## CoNiSi2 (Pmn21), (010) surface, 5.2 Å film
DFT (PBE) results
density of electronic states g(E) within roughly 0.2 eV on either side of the Fermi level: 0.999 states/eV per atom

## In5P3Sb2 (Cm), neutral Sb-site vacancy (site 2 of 2), 30-atom simulation cell, with respect to the elemental phases
TPSS results
remark: doubtful: it includes the strain energy of another functional's geometry
formation enthalpy: 1.62 eV

## hafnium platinum selenide HfPtSe4 (P-3m1), neutral Hf-on-Pt antisite, 24-atom simulation cell, with respect to the elemental phases
optB88-vdW results
remark: doubtful: it includes the strain energy of another functional's geometry
formation enthalpy: -2.50 eV

## intermetallic Fe4Pt5Ni7 (Cmm2), Ir atom occupying a Pt lattice site (site 4 of 4), 20% Ir substitution
WC results
density of electronic states g(E) within roughly 0.4 eV on either side of the Fermi level: 1.003 states/eV per atom
degree of spin polarisation around EF: -32.83 %
maximum site-projected spin moment: 3.009 μB

## tantalum pentoxide (010) (Cmmm), film thickness 19.7 Å
PET-MAD-S 1.6 (machine-learned potential) results
surface energy σ: 0.77 J/m2

## LiGaS2, (11-20) film, about 8 Å thick (on the ordered crystal's own axes), with Te for the outermost S
PBE0@PBE results
calculated E_gap: 3.39 eV

## ScInAl2N4 (Pm)
DFT (r2SCAN) results
CBM effective mass: 0.27 mₑ

## silver (111), film thickness 12.0 Å
MACE-MPA-0 (machine-learned potential) results
surface energy σ: 0.70 J/m2
measured: Ag (Fm-3m): mean surface energy 1.14 J/m² (crystal-vapour)

## indium gallium aluminum nitride InGaAlN3 (Cm), neutral Ga-site vacancy (site 2 of 2), 36-atom simulation cell, with respect to the elemental phases
DFT (PBE) results
remark: doubtful
formation enthalpy: 7.03 eV

## hafnium zirconium titanium oxide HfZr2TiO8 (I-4)
HSEsol results
calculated max. energy gap near EF: 5.028 eV
calculated gap between the highest occupied and lowest unoccupied levels: 5.028 eV

## Te2TiO6 (P21/c)
DFT (PBEsol) results
mh* (harmonic average over directions): 1.580 mₑ

## intermetallic NbMn (010) (Cmmm), film thickness 11.3 Å
DFT (PBE) results
density of electronic states g(E) within roughly 0.2 eV on either side of the Fermi level: 1.019 states/eV per atom
degree of spin polarisation around EF: 12.29 %
maximum site-projected spin moment: 2.054 μB

## Pb2STe (R-3m)
DFT (PBEsol) results
lattice parameter a: 4.363 angstrom
length of lattice vector c: 21.32 angstrom
theoretical density: 8.137 g/cm3
average distance from each atom to its closest neighbor: 3.032 angstrom
mean separation ⟨d⟩ between sulfur and its 6 closest neighbors: 2.978 angstrom

## magnesium cadmium zinc oxide Mg3CdZn2O6 (P3m1), In atom occupying a Zn lattice site (site 2 of 2), site fraction 1/6
DFT (r2SCAN) results
lattice parameter a: 3.322 angstrom
length of lattice vector c: 16.11 angstrom
average nearest-neighbor distance at the 4-coordinate dopant site: 2.110 angstrom
relative change in volume per atom: 2.363 %

## HfSn (R-3m), (11-20) surface, 9.6 Å film
DFT (PBEsol) results
vacuum work function: 3.63 eV

## Si6C5Ge (R3), neutral C-site vacancy (site 3 of 3), 24-atom simulation cell, with respect to the elemental phases
DFT (PBEsol) results
formation enthalpy: 3.10 eV

## Sc5Cl8 (C2/m)
DFT (LDA) results
remark: doubtful
density of electronic states g(E) within roughly 0.4 eV on either side of the Fermi level: 0.389 states/eV per atom

## calcium zinc cadmium oxide Ca10ZnCdO12 (C2/m)
DFT (r2SCAN) results
theoretical density: 3.960 g/cm3
average distance from each atom to its closest neighbor: 2.345 angstrom
lattice parameter a: 11.67 angstrom
length of lattice vector b: 6.741 angstrom
length of lattice vector c: 10.05 angstrom
conventional-cell β: 125.1 °

## indium gold copper antimonide InAuCuSb (P3m1)
PET-OMat-S (machine-learned potential) results
c44: 32.22 GPa
Hill-averaged Poisson ratio: 0.371
longitudinal sound velocity vl (polycrystalline): 3.349 km s⁻¹
transverse acoustic velocity vT in polycrystalline form: 1.516 km s⁻¹
Debye temperature ΘD from the average sound velocity: 183.8 K

## BiSb3Te6, free-standing 2D crystal
DFT (PBEsol) results
lattice parameter a: 4.261 angstrom
length of lattice vector b: 7.393 angstrom
vertical distance between the top and bottom atoms: 7.409 angstrom

## cubic BaZrO3 (Pm-3m), Bi substituting for Zr, 1 in 8
DFT (PBEsol) results
remark: doubtful
total magnetic moment per cell: 0.407 μB
maximum site-projected spin moment: 0.088 μB

## TiSSe (P3m1), free-standing 2D crystal, 3 monolayers
DFT (r2SCAN) results
remark: doubtful
vacuum work function: 5.64 eV

## B19 WIr (100), film thickness 6.7 Å
WC results
density of electronic states g(E) within roughly 0.2 eV on either side of the Fermi level: 0.964 states/eV per atom

## wurtzite CdTe (P63mc)
DFT (PBEsol) results
V/N: 34.2 Å³/atom
measured: CdTe (F-43m): volume 34.01 Å³/atom (diffraction)